Calculated properties

[r²SCAN] Ru-Fe-Ni compound RuFe₂Ni (P4/mmm) (remark: doubtful: it includes the strain energy of another functional's geometry): E_form = 0.13 eV atom⁻¹
[PW91] platinum silicide Pt₂Si₃ (P6₃/mmc) (remark: doubtful: it includes the strain energy of another functional's geometry): E_form = -0.47 eV atom⁻¹
[GGA-PBE] lead palladium arsenide PbPd₂As₂ (P4/nmm): E_form = -0.25 eV atom⁻¹
[GGA-PBEsol] cesium tin lead chloride Cs₄Sn₃PbCl₁₂ (Im3̄m): E_form = -1.50 eV atom⁻¹
[r²SCAN+rVV10] Hf3 S4 Se4 Zr1 (P3m1), nanosheet, 1 monolayer (remark: doubtful: it includes the strain energy of another functional's geometry): E_form = -1.64 eV atom⁻¹
[GGA-PBEsol] scandium indium nitride ScInN₂ (R3̄m): E_form = -0.95 eV atom⁻¹
[MACE-MPA-0+D3(BJ) (machine-learned potential)] As3 Ga1 In5 P3 (Pm): E_form = -0.20 eV atom⁻¹
[DFT-LDA] Ge1 Ni1 Pt1 Si1 (Pmc2₁): E_form = -0.48 eV atom⁻¹
[PET-OMat-S (machine-learned potential)] Co-Pt-Ni compound CoPt₂Ni₂ (Imm2): E_form = -0.04 eV atom⁻¹
[GGA-PBE] V2NbWO8 (Imm2) (remark: doubtful: it includes the strain energy of another functional's geometry): E_form = -2.38 eV atom⁻¹
[GGA-PBEsol] TaNb3N4 (P-6m2): E_form = -1.34 eV atom⁻¹
[vdW-DF] Al1 As1 Ga3 In2 Sb5 (Cm) (remark: doubtful: it includes the strain energy of another functional's geometry): E_form = -0.13 eV atom⁻¹
[DFT-LDA] lithium rhenium chloride Li₂ReCl₆ (R3̄) (remark: doubtful: it includes the strain energy of another functional's geometry): E_form = -1.46 eV atom⁻¹
[DFT-LDA] Nb₂C (niobium hemicarbide) (P3̄m1) (remark: doubtful: it includes the strain energy of another functional's geometry): E_form = -0.54 eV atom⁻¹; vs experiment: Nb2C (phase not stated): formation enthalpy -45.4 kcal/mol, or -0.656 eV/atom (298 K)
[GGA-PBEsol] Cd1 F1 P1 Zn1 (P6̄m2): E_form = -0.87 eV atom⁻¹
[WC] lutetium tantalum niobium oxide Lu₂TaNbO₈ (P2) (remark: doubtful: it includes the strain energy of another functional's geometry): E_form = -3.25 eV atom⁻¹
[SevenNet-0 (machine-learned potential)] Ge1 N4 O2 Si2 Ti1 (P1): E_form = -1.43 eV atom⁻¹
[GGA-PBE] Bi1 O4 S1 Se1 Y3 (Amm2) (remark: doubtful: it includes the strain energy of another functional's geometry): E_form = -2.53 eV atom⁻¹
[DFT-LDA] SnSTe (Pm), sheet, 1 layer (remark: doubtful: it includes the strain energy of another functional's geometry): E_form = -0.20 eV atom⁻¹
[TPSS] Ge1 Pt4 Si3 (P2₁/m) (remark: doubtful: it includes the strain energy of another functional's geometry): E_form = -0.59 eV atom⁻¹
[PBE+D3(BJ)] Sb₂Se₃ (antimony(III) selenide) (Pnma): E_form = -0.27 eV atom⁻¹; vs experiment: formation enthalpy -127.7 kJ/mol (298 K)
[PET-OMat-S+D3(BJ) (machine-learned potential)] Hf2GeN4 (Imma): E_form = -1.09 eV atom⁻¹
[BLYP+D3] InAlN2 (Cm) (remark: doubtful: it includes the strain energy of another functional's geometry): E_form = -0.91 eV atom⁻¹
[PET-MAD-S 1.6 (machine-learned potential)] hafnium niobium carbide Hf₅NbC₆ (C2/m): E_form = -1.07 eV atom⁻¹
[MACE-MPA-0+D3(BJ) (machine-learned potential)] S2 Se2 Sn1 Zr1 (Pm), nanosheet, 1 monolayer: E_form = -0.84 eV atom⁻¹
[optB86b-vdW] orthorhombic tin(II) selenide (Pnma): E_form = -0.49 eV atom⁻¹; vs experiment: formation enthalpy -88.6 kJ/mol
[RPBE+D3] 4H-SiC (P63mc) (remark: doubtful: it includes the strain energy of another functional's geometry): E_form = -0.29 eV atom⁻¹; vs experiment: formation enthalpy -66.6 kJ/mol, or -0.345 eV/atom (4H)
[r²SCAN+rVV10] tungstenite (tungsten(IV) sulfide) (P6₃/mmc) (remark: doubtful: it includes the strain energy of another functional's geometry): E_form = -0.97 eV atom⁻¹; vs experiment: formation enthalpy -259.4 kJ/mol (thermochemical tables)
[GGA-PBE] Li8 S1 Se3 (Pm3̄m): E_form = -1.29 eV atom⁻¹
[revPBE] In2GaP2As (Imm2) (remark: doubtful: it includes the strain energy of another functional's geometry): E_form = -0.27 eV atom⁻¹
[PET-OMAD-S+D3(BJ) (machine-learned potential)] WMoTe2Se2 (Pm): E_form = -0.38 eV atom⁻¹
[PBE+D3] tetragonal perovskite barium lead oxide (remark: doubtful: it includes the strain energy of another functional's geometry): E_form = -1.72 eV atom⁻¹